First-principles data

When Sn3Si4C3Ge4 (#160) is calculated with r2SCAN+rVV10, the cell volume per atom is 18.3 Å³/atom.
We ran MACE-MPA-0+D3(BJ) (machine-learned potential) on WSeTe (#186) and found that its cell volume per atom is 22.4 Å³/atom.
We ran PBEsol on Si8Ge7C (#216) and found that its cell volume per atom is 19.8 Å³/atom.
We ran LDA on Pb2ZrSnO6 (#123) (at 8 gigapascals) and found that its cell volume per atom is 13.0 Å³/atom.
When TiCo (R-3m) is calculated with MEAM (force field) (remark: doubtful: it relaxed to a cell whose proportions differ from the given one's by over 8%), the cell volume per atom is 13.3 Å³/atom.
We ran MACE-MPA-0 (machine-learned potential) on Sr2TiSnO6 (#87) ((001) in-plane biaxial strain of -1.2%) and found that its cell volume per atom is 12.7 Å³/atom.
When WMoRu5Ir (#38) is calculated with MS2, the cell volume per atom is 13.8 Å³/atom.
We ran r2SCAN+rVV10 on NiSi2 (Fm-3m) and found that its cell volume per atom is 12.9 Å³/atom. Experimentally, it has a volume of 13.17 Å³/atom (diffraction).
When TiAs (#194) is calculated with PET-MAD-S 1.6 (machine-learned potential), the cell volume per atom is 17.3 Å³/atom.
We ran PBE on Ba2SrTi3O9 (#25) (uniaxial [010] strain of -1%) and found that its cell volume per atom is 13.0 Å³/atom.
We ran Stillinger-Weber (force field) on 4H-ZnS ((0001) in-plane biaxial strain of +0.75%) and found that its cell volume per atom is 19.9 Å³/atom. Experiment gives unstrained ZnS (4-layer polytype, P63mc) a volume of 19.81 Å³/atom (diffraction).
When TiCo2Al (#123) is calculated with EAM (force field), the cell volume per atom is 13.9 Å³/atom.